1. zircon-type lutetium phosphate: B3LYP isotropic shear modulus 71.7 GPa, isotropic Young's modulus 185 GPa, isotropic Poisson's ratio 0.291, elastic constant C11 270 GPa, elastic constant C12 28.1 GPa, elastic constant C13 100 GPa [lab value: shear modulus = 73.3 GPa (Hill average of elastic constants measured by Brillouin scattering), Young's modulus = 192.1 GPa (Hill average of elastic constants measured by Brillouin scattering), Poisson's ratio = 0.31 (Hill average of elastic constants measured by Brillouin scattering), C11 = 320 GPa (Brillouin scattering), C12 = 36 GPa (Brillouin scattering), C13 = 115 GPa (Brillouin scattering)]
2. zinc-blende CdS (space group F-43m): RPBE isotropic shear modulus 17.5 GPa, isotropic Young's modulus 46.6 GPa, isotropic Poisson's ratio 0.335, elastic constant C11 60.4 GPa, elastic constant C12 40.3 GPa, elastic constant C13 40.3 GPa [lab value: CdS (P63mc): Young's modulus = 45 GPa; CdS (hexagonal, P63mc): shear modulus = 15 GPa (293 K, polycrystal average from single-crystal data), Poisson's ratio = 0.38 (polycrystal, 293 K)]
3. La2Zr2O7 (space group Fd-3m): r²SCANh isotropic shear modulus 92.0 GPa, isotropic Young's modulus 235 GPa, isotropic Poisson's ratio 0.275, elastic constant C11 289 GPa, elastic constant C12 116 GPa, elastic constant C13 116 GPa [lab value: shear modulus = 94.2 GPa (pyrochlore, ceramic, 298 K, fully dense value, ultrasonic pulse-echo), Young's modulus = 236.2 GPa (polycrystal, 95.5% dense, pulse-echo), Poisson's ratio = 0.28]
4. PbBrF (space group P4/nmm): BEEF-vdW isotropic shear modulus 10.8 GPa, isotropic Young's modulus 27.1 GPa, isotropic Poisson's ratio 0.250, elastic constant C11 58.7 GPa, elastic constant C12 23.4 GPa, elastic constant C13 12.8 GPa
5. B2 TmCd: PBE0 isotropic shear modulus 35.5 GPa, isotropic Young's modulus 90.0 GPa, isotropic Poisson's ratio 0.267, elastic constant C11 88.4 GPa, elastic constant C12 52.5 GPa, elastic constant C13 52.5 GPa
6. cobalt monophosphide (space group No. 62): rVV10 isotropic shear modulus 101 GPa, isotropic Young's modulus 255 GPa, isotropic Poisson's ratio 0.258, elastic constant C11 321 GPa, elastic constant C12 118 GPa, elastic constant C13 108 GPa
7. CaB3O3(OH)5·4H2O (space group No. 14): MS2 isotropic shear modulus 15.1 GPa, isotropic Young's modulus 38.4 GPa, isotropic Poisson's ratio 0.271, elastic constant C11 54.7 GPa, elastic constant C12 16.4 GPa, elastic constant C13 17.3 GPa
8. paraguanajuatite (bismuth selenide): r²SCAN+rVV10 isotropic shear modulus 20.4 GPa, isotropic Young's modulus 50.8 GPa, isotropic Poisson's ratio 0.247, elastic constant C11 85.3 GPa, elastic constant C12 24.4 GPa, elastic constant C13 19.1 GPa [lab value: Bi2Se3 (rhombohedral, R-3m): Young's modulus = 58.6 GPa (298 K, 360 nm polycrystalline (001)-oriented film on sapphire, nanoindentation)]
9. rocksalt titanium carbide: revPBE+D3 isotropic shear modulus 200 GPa, isotropic Young's modulus 481 GPa, isotropic Poisson's ratio 0.204, elastic constant C11 591 GPa, elastic constant C12 111 GPa, elastic constant C13 111 GPa [lab value: shear modulus = 186 GPa (single crystal, 298 K), Young's modulus = 450 GPa (fcc), Poisson's ratio = 0.182 (rock salt), C11 = 524.5 GPa (single crystal, 298 K), C12 = 110 GPa (single crystal)]
10. famatinite-type Cu3SbSe4: LAK isotropic shear modulus 24.4 GPa, isotropic Young's modulus 63.9 GPa, isotropic Poisson's ratio 0.311, elastic constant C11 78.7 GPa, elastic constant C12 45.9 GPa, elastic constant C13 45.6 GPa [lab value: shear modulus = 19 GPa (298 K), Young's modulus = 53 GPa (298 K), Poisson's ratio = 0.3 (polycrystal, 96.6% dense, 295 K, from measured sound velocities)]
11. L12 NbRh3: GGA-PBEsol isotropic shear modulus 166 GPa, isotropic Young's modulus 417 GPa, isotropic Poisson's ratio 0.255, elastic constant C11 448 GPa, elastic constant C12 201 GPa, elastic constant C13 201 GPa
12. Al (space group Fm-3m): r²SCAN+D4 isotropic shear modulus 46.2 GPa, isotropic Young's modulus 120 GPa, isotropic Poisson's ratio 0.294, elastic constant C11 150 GPa, elastic constant C12 70.1 GPa, elastic constant C13 70.1 GPa [lab value: shear modulus = 26 GPa (typical value), Young's modulus = 70 GPa (thin rod), Poisson's ratio = 0.33 (>99.5% pure), C11 = 107 GPa (single crystal, 300 K), C12 = 61 GPa (single crystal, 300 K)]
13. Ti3AlC2 (space group P63/mmc): rVV10 isotropic shear modulus 126 GPa, isotropic Young's modulus 297 GPa, isotropic Poisson's ratio 0.183, elastic constant C11 346 GPa, elastic constant C12 74.9 GPa, elastic constant C13 69.0 GPa [lab value: shear modulus = 124 GPa (295 K, pulse-echo ultrasound), Young's modulus = 289 GPa (MAX phase), Poisson's ratio = 0.2]
14. β-HfB2O5: HSE isotropic shear modulus 147 GPa, isotropic Young's modulus 367 GPa, isotropic Poisson's ratio 0.245, elastic constant C11 421 GPa, elastic constant C12 146 GPa, elastic constant C13 110 GPa
15. NaCl-type potassium iodide: GGA-PBEsol isotropic shear modulus 6.14 GPa, isotropic Young's modulus 15.8 GPa, isotropic Poisson's ratio 0.285, elastic constant C11 29.7 GPa, elastic constant C12 3.5 GPa, elastic constant C13 3.5 GPa [lab value: shear modulus = 6.21 GPa, Young's modulus = 15.34 GPa (NaCl structure, polycrystal, 298 K, Voigt-Reuss-Hill average of single-crystal constants, from single-crystal elastic constants), Poisson's ratio = 0.29 (NaCl structure, polycrystal, 298 K, Voigt-Reuss-Hill average of single-crystal constants, from single-crystal elastic constants), C11 = 27.5 GPa (NaCl type, single crystal, 298 K), C12 = 4.3 GPa (rocksalt)]
16. H-phase Ti2AlN: HSE06+D3 isotropic shear modulus 153 GPa, isotropic Young's modulus 363 GPa, isotropic Poisson's ratio 0.188, elastic constant C11 397 GPa, elastic constant C12 82.8 GPa, elastic constant C13 107 GPa [lab value: shear modulus = 124 GPa (MAX phase, hexagonal), Young's modulus = 235 GPa (ceramic, approximate, 96 wt% pure, hot-pressed at 1300 C, ultrasonic), Poisson's ratio = 0.18 (MAX phase, hexagonal)]
17. spodumene (LiAlSi2O6): r²SCANh isotropic shear modulus 87.1 GPa, isotropic Young's modulus 219 GPa, isotropic Poisson's ratio 0.257, elastic constant C11 234 GPa, elastic constant C12 99.9 GPa, elastic constant C13 109 GPa [lab value: shear modulus = 72 GPa (spodumene, single crystal, 298 K, isotropic aggregate value), Poisson's ratio = 0.26 (spodumene, isotropic Voigt-Reuss-Hill average from single-crystal elastic constants); LiAlSi2O6 (keatite type, P41212): Young's modulus = 118 GPa (ceramic)]
18. NdPO4 (space group P21/c): optB86b-vdW isotropic shear modulus 60.9 GPa, isotropic Young's modulus 157 GPa, isotropic Poisson's ratio 0.288, elastic constant C11 265 GPa, elastic constant C12 69.6 GPa, elastic constant C13 72.6 GPa [lab value: shear modulus = 63 GPa (polycrystal), Young's modulus = 157 GPa (polycrystal)]
19. L12 Cu3Au: vdW-DF2 isotropic shear modulus 23.3 GPa, isotropic Young's modulus 64.7 GPa, isotropic Poisson's ratio 0.388, elastic constant C11 115 GPa, elastic constant C12 87.2 GPa, elastic constant C13 87.2 GPa [lab value: C11 = 187 GPa (L1_2, single crystal, 298 K), C12 = 138.3 GPa (single crystal); Cu3Au (fcc, Fm-3m): Young's modulus = 114.74 GPa (polycrystal)]
20. fcc lead: HSE isotropic shear modulus 12.9 GPa, isotropic Young's modulus 35.4 GPa, isotropic Poisson's ratio 0.370, elastic constant C11 54.4 GPa, elastic constant C12 40.7 GPa, elastic constant C13 40.7 GPa [lab value: shear modulus = 5.5 GPa (293 K), Young's modulus = 16 GPa (thin rod), Poisson's ratio = 0.45 (fcc), C11 = 46.6 GPa (single crystal, 293 K, ultrasonic), C12 = 42.3 GPa (fcc, 298 K)]
21. chalcopyrite copper aluminum disulfide (space group No. 122): revPBE isotropic shear modulus 34.6 GPa, isotropic Young's modulus 89.8 GPa, isotropic Poisson's ratio 0.297, elastic constant C11 101 GPa, elastic constant C12 56.9 GPa, elastic constant C13 60.4 GPa
22. EuPO4 (space group P21/c): GGA-PBEsol isotropic shear modulus 55.1 GPa, isotropic Young's modulus 142 GPa, isotropic Poisson's ratio 0.284, elastic constant C11 233 GPa, elastic constant C12 59.4 GPa, elastic constant C13 67.7 GPa [lab value: shear modulus = 62 GPa (polycrystal), Young's modulus = 162 GPa (monazite)]
23. CdSb-type zinc monoantimonide: GGA-PBE isotropic shear modulus 28.4 GPa, isotropic Young's modulus 70.9 GPa, isotropic Poisson's ratio 0.251, elastic constant C11 81.1 GPa, elastic constant C12 29.4 GPa, elastic constant C13 29.0 GPa [lab value: shear modulus = 32.2 GPa (at 300 K, from ultrasonic elastic constants), Young's modulus = 80.6 GPa (single crystal, 300 K, Hill average of ultrasonic elastic constants), Poisson's ratio = 0.253 (single crystal, 300 K, Hill average of ultrasonic elastic constants)]
24. fcc calcium: r²SCAN isotropic shear modulus 8.99 GPa, isotropic Young's modulus 23.1 GPa, isotropic Poisson's ratio 0.283, elastic constant C11 22.5 GPa, elastic constant C12 15.3 GPa, elastic constant C13 15.3 GPa [lab value: shear modulus = 7.85 GPa (0 K), Young's modulus = 19.61 GPa (sublimed calcium, Martens mirror extensometer), Poisson's ratio = 0.31 (fcc, polycrystal), C11 = 27 GPa, C12 = 18.2 GPa]
25. sodium bromate (space group No. 198): optB86b-vdW isotropic shear modulus 19.0 GPa, isotropic Young's modulus 47.5 GPa, isotropic Poisson's ratio 0.251, elastic constant C11 62.2 GPa, elastic constant C12 16.5 GPa, elastic constant C13 16.5 GPa [lab value: shear modulus = 16.68 GPa (cubic, single crystal, 298 K, Hill average of single-crystal constants, adiabatic, ultrasonic pulse), Poisson's ratio = 0.265 (cubic, single crystal, 298 K, Hill average of single-crystal constants, adiabatic, ultrasonic pulse), C11 = 55.78 GPa (298 K, ultrasonic pulse superposition), C12 = 19.1 GPa (cubic, single crystal, 298 K)]
26. sphalerite-type cadmium telluride: revPBE+D3 isotropic shear modulus 11.4 GPa, isotropic Young's modulus 31.2 GPa, isotropic Poisson's ratio 0.373, elastic constant C11 49.3 GPa, elastic constant C12 36.5 GPa, elastic constant C13 36.5 GPa [lab value: shear modulus = 14.2 GPa, Young's modulus = 36.5 GPa (polycrystal, 298 K, hot-pressed Irtran), Poisson's ratio = 0.41 (zincblende), C11 = 53.5 GPa (cubic), C12 = 37.4 GPa (single crystal, 300 K)]
27. magnesite (magnesium carbonate) (space group No. 167): PBE+D3 isotropic shear modulus 66.3 GPa, isotropic Young's modulus 165 GPa, isotropic Poisson's ratio 0.246, elastic constant C11 248 GPa, elastic constant C12 70.0 GPa, elastic constant C13 55.7 GPa [lab value: shear modulus = 67.93 GPa (calcite type, 298 K, Hill average from measured single-crystal stiffnesses, ultrasonic pulse), Young's modulus = 169.7 GPa (magnesite), Poisson's ratio = 0.251 (calcite type, 298 K, Hill average of single-crystal stiffnesses, ultrasonic pulse), C11 = 259 GPa (ultrasonic), C12 = 82.9 GPa (Brillouin spectroscopy), C13 = 59.6 GPa (Brillouin spectroscopy)]
28. body-centered cubic tungsten: BEEF-vdW isotropic shear modulus 153 GPa, isotropic Young's modulus 394 GPa, isotropic Poisson's ratio 0.285, elastic constant C11 518 GPa, elastic constant C12 198 GPa, elastic constant C13 198 GPa [lab value: shear modulus = 150 GPa (soft), Young's modulus = 406 GPa, Poisson's ratio = 0.28 (bcc), C11 = 501 GPa (bcc, single crystal, 298 K), C12 = 198 GPa (bcc, single crystal, 298 K)]
29. trinickel silicide (space group No. 221): r²SCANh isotropic shear modulus 118 GPa, isotropic Young's modulus 306 GPa, isotropic Poisson's ratio 0.293, elastic constant C11 357 GPa, elastic constant C12 192 GPa, elastic constant C13 192 GPa [lab value: Young's modulus = 139.3 GPa]
30. silicon-I: B3LYP isotropic shear modulus 70.4 GPa, isotropic Young's modulus 167 GPa, isotropic Poisson's ratio 0.188, elastic constant C11 163 GPa, elastic constant C12 52.5 GPa, elastic constant C13 52.5 GPa [lab value: shear modulus = 67 GPa (diamond, 298 K, in the (111) plane), Young's modulus = 162 GPa, Poisson's ratio = 0.23 (substrate, approximate), C11 = 167.5 GPa (diamond), C12 = 63.9 GPa (diamond, 300 K), C13 = 63.9 GPa (single crystal, literature standard; sample axes, axes 1 and 2 not cube axes)]
31. Cs2AgBiBr6 (space group Fm-3m): HSE06+D3 isotropic shear modulus 10.3 GPa, isotropic Young's modulus 27.3 GPa, isotropic Poisson's ratio 0.328, elastic constant C11 46.8 GPa, elastic constant C12 16.2 GPa, elastic constant C13 16.2 GPa [lab value: Young's modulus = 22.6 GPa, C11 = 44.5 GPa (by inelastic x-ray scattering, on a single crystal), C12 = 19.4 GPa (single crystal, 293 K, Brillouin light scattering)]
32. copper (space group No. 225): optB88-vdW isotropic shear modulus 47.5 GPa, isotropic Young's modulus 128 GPa, isotropic Poisson's ratio 0.347, elastic constant C11 174 GPa, elastic constant C12 122 GPa, elastic constant C13 122 GPa [lab value: shear modulus = 48.3 GPa (293 K, 99.9% purity), Young's modulus = 117 GPa (bulk material), Poisson's ratio = 0.343 (annealed), C11 = 168.4 GPa (single crystal, 300 K, adiabatic), C12 = 121.6 GPa (fcc, 300 K, resonant ultrasound spectroscopy)]